Simulation summary

scheelite-type HfGeO4 was studied in HSE06@PBE, where its theoretical VBM–CBM gap equals 6.3 eV. Within DFT (PBE), rhombohedral LiBiTi2O6 [R3] ((0001)-plane biaxial strain: +1.5%) is found to have a theoretical VBM–CBM gap of 2.7 eV. NbFeSb half-Heusler (ε_[001] = +3%, uniaxial) was studied in WC, where its theoretical VBM–CBM gap equals 0.4 eV. When unstrained NbFeSb (F-43m) is measured, the band gap is 0.41 eV (room-temperature FTIR reflectance). Within HSE06@PBE, tetragonal Ba2ZrSnO6 [P4/mmm] (biaxially strained by +3.6% in the (110) plane, cell otherwise fixed) is found to have a theoretical VBM–CBM gap of 4.4 eV. Experiment gives unstrained BaZr0.5Sn0.5O3 (alloy, Pm-3m) a band gap of 4.2 eV (UV-vis diffuse reflectance at room temperature).